Simulation summary

Within DFT-PBEsol, CdZn3S3Se (P3m1) is found to have a frequency of the lowest Γ-point optical mode (negative values denote imaginary frequencies) of 35.01 1/cm.

La3CuHfS7 (P63, #173) was studied in PET-OMat-S (machine-learned potential) (remark: doubtful: it relaxed to a cell whose proportions differ from the given one's by over 8%; without LO-TO splitting), where its maximum zone-center phonon frequency (no LO-TO splitting) equals 374 1/cm.

Within DFT (r2SCAN), KBaTeF (P4/nmm) is found to have an E_form of -2.5 eV per atom.

C2H7N3O2 (P-1) (+2.4% biaxial strain in the (010) plane) was studied in r2SCAN+D3(BJ), where its volume equals 8 Å^3/atom. When unstrained C2H7N3O2 (P-1) is measured, the volume is 7.98 Å³/atom (293 K, diffraction).

C8H6N2O2S4 (P-1, #2) (1.5 GPa) was studied in r2SCAN+rVV10, where its calculated band gap equals 1.1 eV.

CaCu5-type YCo5 (+1% uniaxial strain parallel to [11-20]) was studied in DFT-PBEsol, where its mean density of states in a window of roughly ±0.2 eV centred on EF equals 1.578 states/eV per atom, its spin polarisation of the electronic states near the Fermi level equals -76.85 %, its largest local magnetic moment (spin contribution) equals 1.470 μ_B, its ΔE vs. the undeformed cell equals 0.584 meV/atom and its stress along the uniaxial loading direction (positive for tension) equals 1.434 GPa. Experimentally, unstrained YCo5 (P6/mmm) has an ordered moment of 1.77 μB (for Co, polarized neutron diffraction).

Within DFT (r2SCAN), CdV2O6 (cadmium metavanadate) (P-31m, #162) is found to have a volume of 11 Å^3/atom. As measured, CdV2O6 (C2/m) has a volume of 12.01 Å³/atom (diffraction).

PbH3BCl5NSi (P21/m, #11) was studied in HSE06+D3(BJ), where its calculated band gap equals 5.8 eV.

Within SevenNet-l3i5 (machine-learned potential), Sr2NaO2I (R-3m, #166) (remark: without LO-TO splitting) is found to have a maximum zone-center phonon frequency (no LO-TO splitting) of 433 1/cm.

ordered Ga0.4In0.6N (C2/m, #12) was studied in evGW0@r2SCAN, where its calculated band gap equals 1.2 eV.

Within SevenNet-l3i5+D3(BJ) (machine-learned potential), GaAsO4 (gallium(III) arsenate) (C2221, #20) is found to have a compression modulus of 21 GPa.

HfTiO4 (P-4m2) (on the lattice of HfSnO4) was studied in DFT (r2SCAN), where its calculated band gap equals 2.6 eV. Measurements on HfTiO4 (orthorhombic, Pbcn) find an optical gap of 3.42 eV (film, annealed, indirect allowed transition, XPS Hf:Ti 0.38:0.62, optical absorption).

Within hybrid DFT (HSE06), BiAlO3 (P21/m) is found to have a calculated density of 7.157 g/cm³, a mean nearest-neighbour (NN) spacing of 1.877 angstrom, a lattice constant a of 5.903 angstrom, a b of 3.616 angstrom, a c lattice constant of 6.553 angstrom and a β (conventional cell) of 109.6 deg. Experimentally, BiAlO3 (perovskite, R3c) has a density of 8.201 g/cm³ (from unit-cell volume).

HfW2S8 (P-3m1, #164) was studied in r2SCAN+D3(BJ) (remark: doubtful), where its hole eff. mass (directional harmonic avg.) equals 0.774 mₑ.

VMoP2 (P63/mmc, #194) (fixed MnMoP2 cell) was studied in DFT (LDA), where its mean density of states in a window of roughly ±0.2 eV centred on EF equals 0.536 states/eV per atom.

Within PET-MAD-S 1.6 (machine-learned potential), ordered Ga0.25Al0.75P0.5Sb0.5 (Amm2, #38) is found to have a θD from the mean sound velocity of 346.7 K.

Within DFT (LDA), Pd5PbGe (P4/mmm, #123) is found to have an E_form of -0.4 eV per atom.

Within PET-OMat-S (machine-learned potential), MnIr2Ge (Fm-3m) is found to have a volume of 14 Å^3/atom.

Within WC, UCr2 (Imma, #74) is found to have a mean density of states in a window of roughly ±0.2 eV centred on EF of 1.615 states/eV per atom.

Cu2PbSnSeTe3 (Ama2) was studied in hybrid DFT (HSE06), where its calculated band gap equals 1.0 eV.

cubic Ba2BiTaO6 (5 GPa) was studied in MVS, where its hole eff. mass (directional harmonic avg.) equals 0.347 mₑ.

Within WC, Li2HCl (R-3m, #166) is found to have a calculated minimum direct band gap of 3.950 eV.

NbVBr6 (P-31m, #162) (fixed NbVI6 cell) was studied in r2SCAN+D3(BJ), where its calculated band gap equals 0.4 eV.

ZrRhCuIn (F-43m, #216) was studied in hybrid DFT (HSE06), where its calculated band gap equals 0.0 eV.

AlGa4NP4 (P1) was studied in DD-RSH-CAM, where its calculated minimum direct band gap equals 2.453 eV.

B6P (R-3m) was studied in DFT-PBEsol, where its calculated density equals 2.622 g/cm³, its mean nearest-neighbour (NN) spacing equals 1.762 angstrom, its lattice constant a equals 5.971 angstrom, its c lattice constant equals 11.79 angstrom and its mean P-site bond distance (CN = 3) equals 1.909 angstrom. Experiment gives B6P (R-3m) a density of 2.6 g/cm³ (crystal or theoretical maximum density) and a = 5.99, c = 11.84 Å (rhombohedral).

Within PET-OMat-S (machine-learned potential), TaNbCo5Ni (P4/mmm) is found to have a modulus of rigidity (Hill average) of 114.2 GPa, a Hill-averaged Young's modulus of 290.1 GPa, a c11 of 312.6 GPa, a c12 of 151.5 GPa, a c13 of 164.7 GPa and a c33 of 306.4 GPa.

Within DFT-PBEsol, Ca2In6Cd (P-3m1, #164) (remark: without LO-TO splitting) is found to have a maximum zone-center phonon frequency (no LO-TO splitting) of 169 1/cm.

Within DFT-PBEsol, Sn3P4 (P-43m, #215) (biaxially strained by +1.6% in the (111) plane, cell otherwise fixed) is found to have a hole eff. mass (directional harmonic avg.) of 0.392 mₑ, a median energy of optical excitations of 3.041 eV, a ΔE vs. the undeformed cell of 3.813 meV/atom and a mean in-plane normal stress in the tension-positive convention of 1.681 GPa.

MgSn4S5 (I4/m, #87) was studied in DFT-PBEsol, where its frequency of the lowest Γ-point optical mode (negative values denote imaginary frequencies) equals -33.54 1/cm.

Within r2SCAN+D3(BJ), PtN2O2 (R-3m) (-1.2% uniaxial strain along [1-100]) is found to have a median energy of optical excitations of 5.543 eV, a ΔE vs. the undeformed cell of 1.302 meV/atom and a stress along the uniaxial loading direction (positive for tension) of -2.303 GPa.

NaCl-type lanthanum mononitride (9 GPa) was studied in revPBE0 (remark: doubtful: the result may have an error that comes from the set-up or the analysis), where its volume equals 18 Å^3/atom. Measurements on LaN (Fm-3m) at ambient pressure find a volume of 18.30 Å³/atom (diffraction).